Task: estimate the HSE06 result for Ti4Ru (R-3m).
Answer: theoretical energy band gap 0.0 eV

Task: estimate the AM05 result for YNiSi (P-6m2) (at the lattice parameters of YAuSi).
Answer: net spin moment 0.0 μB per atom

Task: estimate the r²SCAN result for TaV2Ge6 (C222) (at the lattice parameters of TaNb2Ge6).
Answer: intrinsic resistivity at 300 K 96 micro-ohm cm

Task: estimate the rVV10 result for ordered TiS2Br1.5Cl0.5 (P1).
Answer: V/N 24 A^3/atom

Task: estimate the r²SCAN result for TiCoSi (P-62m) (ε_[11-20] = +1.2%, uniaxial) (remark: without LO-TO splitting).
Answer: highest Γ-point phonon frequency 453 cm^-1

Task: estimate the mBEEF result for Y3PdGa2 (P4/mmm).
Answer: DOS near EF (about ±0.2 eV) 0.441 states/eV per atom

Task: estimate the r²SCAN+D3(BJ) result for P4Se3 (Pnma).
Answer: V/N 26 A^3/atom

Task: estimate the r²SCAN+D3(BJ)-ATM result for ZnSiSb2 (I-42d).
Answer: V/N 27 A^3/atom

Q: What does SG4 give for ordered MgS0.5Se0.25Te0.25 (Cm)?
A: The V/N is 26 A^3/atom.

Task: estimate the LDA result for Y2SbSe (R-3m) (remark: without LO-TO splitting).
Answer: highest Γ-point phonon frequency 203 cm^-1

Q: What does SOGGA11 give for IrCuAl2 (P-6m2)?
A: The ΔEf is -0.4 eV/atom.

Q: What does HSE06 give for stannite Cu2ZnSiTe4 (I-42m) ((100) in-plane biaxial strain of +2.4%, no out-of-plane cell relaxation)?
A: The theoretical min. direct gap is 1.000 eV.
When unstrained Cu2ZnSiTe4 (stannite, I-42m) is measured, the band gap is 1.47 eV (300 K, direct).

Task: estimate the r²SCAN result for KIn2 (Imma).
Answer: length of lattice vector a 5.085 Å, unit-cell parameter b 8.659 Å, c-axis length 8.699 Å, mass per unit volume 4.660 g/cm^3 and mean NN distance 3.185 Å

Q: What does r²SCAN+SOC give for NbW2Mo3 (Amm2)?
A: The V/N is 16 A^3/atom.

Q: What does optB88-vdW give for Li3InAl2Te6 (I-4)?
A: The reciprocal of the direction-averaged inverse hole effective mass is 0.424 m_0.

Task: estimate the GGA-PBEsol result for MnFe2Pb3 (Cmmm).
Answer: DOS near EF (about ±0.2 eV) 0.751 states/eV per atom, spin polarization P close to the Fermi level 9.27 %, isotropic shear modulus μ (Hill approximation) 45.36 GPa, E_VRH 114.6 GPa, largest on-site spin moment 2.776 μ_B and polycrystalline Poisson's ratio ν (Hill average) 0.263

Task: estimate the HSE06 result for BaLa2Hg3 (P4/mmm) (at the lattice parameters of CaLa2Hg3).
Answer: theoretical energy band gap 0.0 eV

Q: What does LDA give for BeZnSe2 (P-4m2)?
A: The static εr is 9.

Q: What does r²SCAN give for Sr2MgAl (R3m)?
A: The V/N is 40 A^3/atom.

Q: What does GGA-PBEsol give for chalcopyrite AGSe (+2.4% [110] uniaxial strain, lateral dimensions fixed) (remark: without LO-TO splitting)?
A: The highest Γ-point phonon frequency is 230 cm^-1.
In the lab, unstrained AgGaSe2 (I-42d) shows a highest zone-centre phonon of 252 cm⁻¹ (by infrared spectroscopy).

Task: estimate the PET-MAD-S 1.6 (machine-learned potential) result for Ga3Al3Sb5As (P3m1) (remark: without LO-TO splitting).
Answer: highest Γ-point phonon frequency 338 cm^-1

Q: What does MACE-MPA-0 (machine-learned potential) give for ordered Sn0.5Si3.5Ge3C (Imm2)?
A: The bulk modulus K is 69 GPa.

Task: estimate the MS2 result for Ba2BiI (R-3m).
Answer: theoretical min. direct gap 1.070 eV

Q: What does WC give for CaCuGaAl2 (I4mm)?
A: The DOS near EF (about ±0.2 eV) is 0.346 states/eV per atom.

Task: estimate the r²SCAN-L result for SnCd2SSe2 (P3m1).
Answer: V/N 24 A^3/atom

Task: estimate the BEEF-vdW result for Zr3O (R-3c).
Answer: DOS near EF (about ±0.2 eV) 0.445 states/eV per atom

Task: estimate the PET-OMAD-S (machine-learned potential) result for NbTi5C6 (P-3m1).
Answer: lowest zone-centre optic mode frequency (negative when imaginary) 110.3 cm^-1

Q: What does r²SCAN give for SnCuGe (F-43m)?
A: The isotropic shear modulus μ (Hill approximation) is 6.68 GPa, the E_VRH is 19.52 GPa, the elastic stiffness constant C11 is 116.5 GPa, the elastic stiffness constant C12 is 66.87 GPa, the elastic stiffness constant C44 is 1.56 GPa and the polycrystalline Poisson's ratio ν (Hill average) is 0.461.

Q: What does GGA-PBEsol give for InAl3AsSb3 (P3m1)?
A: The isotropic shear modulus μ (Hill approximation) is 25.79 GPa, the E_VRH is 66.61 GPa, the elastic stiffness constant C11 is 89.06 GPa, the elastic stiffness constant C12 is 38.93 GPa, the elastic stiffness constant C13 is 28.34 GPa and the elastic stiffness constant C33 is 109.8 GPa.

Q: What does r²SCAN give for ordered Ti0.5Zr0.5Si (C2/m)?
A: The average distance from the Zr site to its 12 nearest neighbors is 2.864 Å.

Task: estimate the r²SCAN result for CsCl-type cobalt monosilicide (Pm-3m) (-2.25% (001) biaxial strain).
Answer: DOS near EF (about ±0.2 eV) 0.438 states/eV per atom, mean magnitude of the group velocity on the Fermi surface 3.226 10⁵ m/s, spin polarization P close to the Fermi level -54.11 %, largest on-site spin moment 0.831 μ_B, E_strain 8.439 meV/atom and average in-plane stress (tensile positive) -3.229 GPa

Q: What does optB88-vdW give for HfZr2Cu (P4/mmm) (+0.8% (001) biaxial strain)?
A: The theoretical energy band gap is 0.0 eV.